With MS0, we obtain for tetragonal TiZrGe (P4/nmm, #129) a ΔE$_f$ of -0.5 eV atom⁻¹.
Calculations on monoclinic Ba$_2$TcH$_7$ (Cm, #8) with B1WC yield a mean atomic volume of 14 Å3/atom.
Calculations on cubic WFeCoSi (F$\bar{4}$3m, #216) with HSE06 hybrid DFT yield a bulk modulus of 245 GPa.
Calculations on Fr5HCl4 (I4/m) with mBEEF (remark: doubtful) yield a hole effective mass m$_h$* harmonically averaged over directions of 2.875 mₑ.
Calculations on tetragonal Sr$_4$SnTe$_5$ (I4/mmm, #139) with DSH yield a calculated energy band gap of 1.4 eV.
Calculations on Ti2HgCl4 (C2/m) (at 0.5 GPa) with r2SCAN+D3(BJ) yield a softest optical mode frequency at q = 0 (negative if unstable) of 13.61 cm-1.
Calculations on orthorhombic Nb$_2$PtSi$_2$ (Immm, #71) with DFT (PBEsol) (remark: without LO-TO splitting) yield a highest Γ-point phonon frequency of 516 cm-1.
When AsSeI (P21/c) is measured, the volume is 30.09 Å³/atom (diffraction). With rev-vdW-DF2, we obtain for trigonal AsSeI (P3m1, #156) a mean atomic volume of 29 Å3/atom.
Calculations on tetragonal TiAg (P4/mmm, #123) with HSE06 hybrid DFT yield a calculated energy band gap of 0.0 eV.
With optB86b-vdW, we obtain for Ca5Bi2O2 (P4/mmm) a ΔE$_f$ of -1.9 eV atom⁻¹.
With MVS, we obtain for rhombohedral Cs$_3$Ag$_3$As$_2$ (R$\bar{3}$m, #166) (using the Cs$_3$Ag$_3$P$_2$ cell parameters) a calculated smallest direct gap of 1.960 eV.
Calculations on tetragonal MnRh$_2$Al$_3$ (P4/mmm, #123) (ε$_{biax}$ = -0.75% in the (001) plane) with r2SCAN meta-GGA yield a lattice constant a of 2.902 Å, a unit-cell parameter c of 9.448 Å, a ρ of 7.131 g/cm^3, a ⟨d$_{NN}$⟩ of 2.576 Å, a minimum first-shell coordination distance d$_{min}$ of Mn of 2.628 Å and a distance from manganese to the furthest atom in its first coordination sphere of 2.628 Å.
Calculations on In3GaAsN2Sb (Cm) with HSE06 hybrid DFT yield a calculated energy band gap of 0.0 eV.
With r2SCAN meta-GGA, we obtain for hexagonal ZrAl$_2$ (P6/mmm, #191) (under uniaxial strain of -4.5% in the [1$\bar{1}$00] direction) (remark: without LO-TO splitting) a highest Γ-point phonon frequency of 460 cm-1.
Calculations on NaAg2InCl6 (R3) with HISS yield a calculated energy band gap of 4.1 eV.
Measurements on unstrained Ir (Fm-3m) find a volume of 14.15 Å³/atom (diffraction). Calculations on hexagonal close-packed Ir (ε$_{biax}$ = +3.6% in the (11$\bar{2}$0) plane) with GFN1-xTB (tight binding) (remark: doubtful) yield a mean atomic volume of 16 Å3/atom.
With PET-OMAD-S (machine-learned potential), we obtain for tetragonal ordered Cs$_{1.5}$Rb$_{0.5}$Se (P$\bar{4}$m2, #115) a softest optical mode frequency at q = 0 (negative if unstable) of 37.19 cm-1.
Experiment gives BaCl2Ba(OH)2 (phase not stated) a formation enthalpy of -1824.4 kJ/mol (298 K). Calculations on hexagonal BaHOCl (P6$_3$mc, #186) with r2SCAN+D3(BJ) yield a ΔE$_f$ of -2.4 eV atom⁻¹.
Calculations on monoclinic Fe$_2$Bi$_2$O$_7$ (C2/m, #12) with DFT (PBEsol) yield a ρ of 6.251 g/cm^3, a lattice constant a of 8.445 Å, a length of lattice vector b of 7.464 Å, a unit-cell parameter c of 5.656 Å, a lattice parameter β (conventional cell) of 107.0 degrees and an average distance from the Bi site to its 4 nearest neighbors of 2.294 Å.
Calculations on monoclinic Ag$_3$CuIn$_2$ (Pm, #6) (shear strain of +0.75% between the [001] and [010] directions) with HISS yield a calculated energy band gap of 0.0 eV.
With MACE-MPA-0 (machine-learned potential), we obtain for Ti2CuAl3 (R-3m) (+2.25% biaxial strain in the (11-20) plane) (remark: without LO-TO splitting) a highest Γ-point phonon frequency of 436 cm-1.
Calculations on cubic LiYPtSn (F$\bar{4}$3m, #216) with rMS-RPBEl yield a ΔE$_f$ of -1.0 eV atom⁻¹.
Calculations on La3In2Ga (P-3m1) with DFT (PBEsol) yield a softest optical mode frequency at q = 0 (negative if unstable) of 59.69 cm-1.
With HSE06 hybrid DFT, we obtain for orthorhombic W$_2$Mo (Cmmm, #65) a density of states N(E) averaged over approximately E$_F$ ± 0.2 eV of 0.362 states/eV per atom.
Calculations on AlGaSe5 (I-4) with TM yield a mean atomic volume of 24 Å3/atom.
Calculations on rhombohedral Lu$_3$MoO$_6$ (R$\bar{3}$, #148) with mBEEF (remark: doubtful: it includes the strain energy of another functional's geometry) yield a ΔE$_f$ of -3.3 eV atom⁻¹.
With HSE06+D3(BJ), we obtain for hexagonal NbSnS$_2$Se$_2$ (P$\bar{6}$m2, #187) (under 1 GPa pressure) a density of states N(E) averaged over approximately E$_F$ ± 0.2 eV of 0.427 states/eV per atom.
With DFT (PBEsol), we obtain for orthorhombic YSc$_2$InN$_4$ (Pmmm, #47) (remark: doubtful) an ε(0) of 162.
With r2SCAN meta-GGA, we obtain for monoclinic Na$_2$BiInS$_4$ (P2/m, #10) (using the Na$_2$BiInSe$_4$ cell parameters) a softest optical mode frequency at q = 0 (negative if unstable) of 48.59 cm-1.
With LAK, we obtain for rhombohedral ordered Hg$_{0.25}$Mg$_{0.75}$Te$_{0.75}$Se$_{0.25}$ (R3m, #160) an average electron effective mass of 0.17 mₑ.
With DFT (PBEsol), we obtain for rhombohedral Rh$_2$Cu$_3$ (R$\bar{3}$m, #166) (using the Au$_2$Cu$_3$ cell parameters) an orientationally averaged ρλ figure of merit of 10.10 10⁻¹⁶ Ω m², a ρλ figure of merit for basal-plane transport of 11.29 10⁻¹⁶ Ω m² and a bulk resistivity × MFP, c direction of 8.349 10⁻¹⁶ Ω m².
As measured, SiC (3C (zinc blende), F-43m) at ambient pressure has a highest zone-centre phonon of 797.5 cm⁻¹ (292 K, FTIR reflectance). With PET-MAD-S 1.6 (machine-learned potential), we obtain for orthorhombic SiC (Imm2, #44) (under 8 GPa pressure) (remark: without LO-TO splitting) a highest Γ-point phonon frequency of 939 cm-1.